Computed values

When tetragonal Sc3Mn2Ag (space group No. 123) is calculated with r²SCAN (remark: doubtful: it relaxed to a cell whose proportions differ from the given one's by over 8%), the magnetic moment is 1.1 μB per atom. We ran SCAN on tetragonal MgZnS2 (space group No. 115) (+1.5% (001) biaxial strain) and found that its calculated Eg^dir is 3.102 eV. When trigonal Hf3PtS8 (space group No. 164) is calculated with PET-MAD-S 1.6 (machine-learned potential) (remark: doubtful: it includes the strain energy of another functional's geometry), the ΔHf is -1.5 eV per atom. We ran HSE06+D3(BJ) on rhombohedral As (space group No. 166) and found that its directionally averaged hole effective mass (harmonic mean) is 1.032 m₀. When As (orthorhombic black-phosphorus type, Cmce) is measured, the hole mass is 0.61 m_e (along a, 90 K, NanoARPES). When Ti2ZnGa3 (space group Cmmm) is calculated with HSE, the compression modulus is 118 GPa. We ran LDA on rhombohedral PtWTe4 (space group No. 166) (remark: doubtful: it includes the strain energy of another functional's geometry) and found that its ΔHf is 0.1 eV per atom. We ran LDA on monoclinic C6H8N2O2 (space group No. 14) (at 1 GPa) and found that its calculated band gap is 2.2 eV. We ran SCAN+rVV10 on tetragonal Ba2TiSnO6 (space group No. 123) (P4/mmm site ordering, fraction of unlike pairs = 33%) and found that its total energy with respect to the Fm-3m-ordered phase is 11.62 meV/atom.